First-principles data

Within r²SCAN, tetragonal double perovskite WCdSr2O6 is found to have an a-axis length of 5.724 angstrom, a c-axis lattice parameter of 8.326 angstrom, a ρ_calc of 6.910 g cm⁻³, a mean distance to the closest neighbouring atom of 2.082 angstrom and a smallest separation between any tungsten atom and another atom of 1.917 angstrom. hexagonal Pt2SbAs (P-6m2, no. 187) was studied in PBE, where its mean Fermi velocity ⟨vF⟩ equals 6.861 10⁵ m/s. Within MS2, zinc-blende SiGe is found to have a direction-averaged hole mass mh (harmonic mean) of 0.191 m0. rock-salt PbS (relaxed from the rocksalt structure) was studied in r²SCAN, where its cell volume per atom equals 26 Å^3/atom. In experiments on it, the volume is 25.98 Å³/atom (200 K, diffraction). Within PBEsol, ScGe (Fm-3m) is found to have a density of states within about 0.2 eV of the Fermi energy of 0.822 states/eV per atom and a mean Fermi velocity ⟨vF⟩ of 5.330 10⁵ m/s. Within rev-vdW-DF2, trigonal PtSnVSe6 (P3m1, no. 156) is found to have a cell volume per atom of 23 Å^3/atom. Within r2SCAN+rVV10, cubic TiSrO3 (Pm-3m, no. 221) (+4.5% (001) biaxial strain) is found to have a lowest zone-center optical phonon frequency (negative if imaginary) of -265.1 1/cm. monoclinic AlGaYN3 (Cm, no. 8) (Cm ordering, 29% unlike pairs) was studied in WC (remark: doubtful: it includes the strain energy of another functional's geometry), where its heat of formation equals -1.2 eV/atom. tetragonal Ga3InP4 (P-4m2, no. 115) was studied in PBEsol, where its heat of formation equals -0.3 eV/atom. Within PBE, cubic SnOS (P213, no. 198) (remark: doubtful: the gap is so narrow that the bands may be crossed or inverted) is found to have a calculated electronic band gap of 0.1 eV. B2 CoFe (Pm-3m) (-2.4% biaxial strain in the (001) plane) was studied in PBEsol, where its net magnetization equals 2.2 Bohr magnetons per atom. When unstrained CoFe (Pm-3m) is measured, the saturation moment per atom is 2.4 μB (nearly complete atomic order). rhombohedral Sn6PAs3 (R-3m, no. 166) (fixed Cd6PAs3 cell) was studied in PBEsol (remark: doubtful), where its density of states within about 0.2 eV of the Fermi energy equals 0.349 states/eV per atom. rhombohedral MgSn3O4 (R3m, no. 160) was studied in rev-vdW-DF2, where its electron effective mass m* equals 1.12 m0. orthorhombic IrCoRuSi6 (Imm2, no. 44) was studied in SevenNet-l3i5 (machine-learned potential) (remark: doubtful: it relaxed to a cell whose proportions differ from the given one's by over 8%), where its heat of formation equals -0.5 eV/atom. orthorhombic Sn8AuPt (C222, no. 21) was studied in PBE, where its heat of formation equals -0.2 eV/atom. Within r²SCAN, Ga3As2P (I-4m2) is found to have a bulk modulus of 77 GPa.